We ran PBEsol on I₆TeTl₂ (space group No. 14) and found that its E_f is -0.35 eV per atom. We ran PET-OMATPES (a learned potential that was trained on r²SCAN), at its own relaxed structure and not DFT's on SrB4O7 (space group Pmn21) and found that its E_f is -2.82 eV per atom. In the lab, it shows a formation enthalpy of -3332.6 kJ/mol (orthorhombic, 298 K). We ran BEEF-vdW on S₃TaTl (space group No. 62) and found that its atomic volume is 24.9 Å3/atom. When S3TaTl (Pnma) is measured, the volume is 22.97 Å³/atom (diffraction). We ran PBE+D3 on CoGa₃ (space group No. 136) and found that its atomic volume is 15.3 Å3/atom. As measured, it has a volume of 15.33 Å³/atom (diffraction). When AlB2-type lutetium diboride is calculated with PBE0, the atomic volume is 11.2 Å3/atom. In the lab, LuB2 (P6/mmm) shows a volume of 11.26 Å³/atom (diffraction). We ran PBE on MgBr2 (space group P-3m1) and found that its E_f is -1.51 eV per atom. As measured, MgBr2 (P-3m1) has a formation enthalpy of -519 kJ/mol (298 K). When chalcopyrite zinc silicon arsenide (space group No. 122) is calculated with PBEsol, the electronic dielectric constant is 13.0. In the lab, it shows an electronic permittivity of 10.308 (in the basal plane). We ran CAM-B3LYP on hexagonal Na3Sb (space group P63/mmc) (on the r2SCAN+rVV10 structure) and found that its calculated min. direct gap is 3.33 eV. Experiment gives it a band gap of 1.1 eV (hexagonal, n-type photocathode). When zinc-blende ZnSe (space group No. 216) is calculated with PET-MAD, Reuss's bound at 300 K, on a structure that the potential relaxed and DFT didn't, the B0 is 59 GPa. As measured, it has a bulk modulus of 62.4 GPa (zincblende). We ran LAK on KNbO3 (space group Pm-3m) and found that its polycrystalline shear modulus G is 122 GPa, its tensile modulus (isotropic) is 302 GPa, its isotropic Poisson ratio ν is 0.236, its second-order elastic constant C11 is 408 GPa, its second-order elastic constant C12 is 81.7 GPa and its second-order elastic constant C13 is 81.7 GPa. Measurements on KNbO3 (Pm-3m) find a C11 of 255 GPa (cubic, high-temperature cubic phase) and a C12 of 80 GPa (cubic, high-temperature cubic phase). We ran RPBE on S₃SnZr (space group No. 62) (remark: it relaxed far from the starting structure) and found that its unit-cell edge length a is 10.752 Å, its unit-cell parameter b is 3.776 Å and its c lattice constant is 17.369 Å. In the lab, S3SnZr (Pnma) shows a = 9.188, b = 3.717, c = 13.839 Å (diffraction, on the paper's own axes). When Fe2MnSi (space group Fm-3m) is calculated with BEEF-vdW, the spin moment of iron is 0.64 μ_B and the spin moment of manganese is 2.55 μ_B. When it is measured, the ordered moment is 2.3 μB (L2_1 full Heusler, for Mn, neutron diffraction). When CaC2-type LuC2 (space group I4/mmm) is calculated with PBE+D3, the unit-cell edge length a is 3.533 Å and the c lattice constant is 6.012 Å. In the lab, it shows a = 3.563, c = 5.964 Å (CaC2 type, 297 K, neutron diffraction). When spinel zinc gallate is calculated with r²SCAN+D4 (remark: the highest polar mode's), the TO phonon wavenumber at the Brillouin zone centre is 566 cm⁻¹. We ran r²SCAN+D4 on orthorhombic europium manganite and found that its unit-cell edge length a is 5.407 Å, its unit-cell parameter b is 7.663 Å and its c lattice constant is 5.392 Å. Experiment gives it a = 5.866, b = 7.448, c = 5.34 Å (diffraction, on the paper's own axes). We ran HSE06 on Nd2Zr2O7 (space group Fd-3m) and found that its characteristic Debye temperature Θ is 536 K. In the lab, it shows a Debye temperature of 514 K (pyrochlore, powder, calorimetric, heat capacity). When chalcopyrite copper aluminum sulfide (space group No. 122) is calculated with r2SCAN, the atomic volume is 18.4 Å3/atom. Measurements on it find a volume of 18.57 Å³/atom (diffraction). We ran RPBE on chalcopyrite silver gallium telluride and found that its atomic volume is 33.0 Å3/atom. In experiments on it, the volume is 29.51 Å³/atom (diffraction). We ran PBEsol on Hg₃S₄Tl₂ (space group No. 15) and found that its atomic volume is 25.2 Å3/atom. In experiments on it, the volume is 25.07 Å³/atom (293 K, diffraction). When rhodochrosite (manganese(II) carbonate) (space group No. 167) is calculated with HSEsol, the second-order elastic constant C33 is 130 GPa, the second-order elastic constant C44 is 44.7 GPa and the second-order elastic constant C66 is 64.8 GPa. Experimentally, it has a C33 of 133 GPa (Brillouin scattering), a C44 of 44.5 GPa (Brillouin scattering) and a C66 of 66 GPa (Brillouin scattering). We ran vdW-DF-cx on calomel (mercury(I) chloride) (remark: without LO-TO splitting) and found that its highest-frequency Γ mode without LO–TO splitting is 262 cm⁻¹. As measured, it has a highest zone-centre phonon of 279 cm⁻¹ (Raman and infrared spectroscopy). We ran vdW-DF2 on CsCl-type CdTm (space group No. 221) and found that its second-order elastic constant C33 is 67.0 GPa, its second-order elastic constant C44 is 34.9 GPa and its second-order elastic constant C66 is 34.9 GPa. We ran r²SCAN+D4 on europium(III) phosphate (space group No. 14) and found that its second-order elastic constant C33 is 202 GPa, its second-order elastic constant C44 is 55.4 GPa and its second-order elastic constant C66 is 53.3 GPa. When BiMn₂O₅ (space group No. 55) is calculated with r²SCANh, the B0 is 150 GPa. Experiment gives it a bulk modulus of 138 GPa (synchrotron powder XRD in diamond anvil cell). When Heusler LiPd2Ge (space group Fm-3m) is calculated with MS2, the atomic volume is 13.4 Å3/atom. When rock-salt europium(II) oxide is calculated with r2SCAN, the cohesive energy per atom is 5.57 eV per atom. When Mn₄Nb₂O₉ (space group No. 165) is calculated with PBE, the electronic dielectric constant is 7.64. When bixbyite indium(III) oxide is calculated with revPBE, the second-order elastic constant C33 is 211 GPa, the second-order elastic constant C44 is 53.3 GPa and the second-order elastic constant C66 is 53.3 GPa. When rock-salt CaTe (space group Fm-3m) is calculated with optB88-vdW, the atomic volume is 32.1 Å3/atom. In the lab, it shows a volume of 31.93 Å³/atom (diffraction). When CsCl-type OsTi is calculated with vdW-DF-cx, the unit-cell edge length a is 3.066 Å. As measured, it has a = 3.077 Å (B2). When β-MnS (space group F-43m) is calculated with BEEF-vdW, the TO phonon wavenumber at the Brillouin zone centre is 266 cm⁻¹. When As₃Sn₄ (space group No. 166) is calculated with LAK, the atomic volume is 28.2 Å3/atom. In the lab, As3Sn4 (R-3m) shows a volume of 24.76 Å³/atom (diffraction).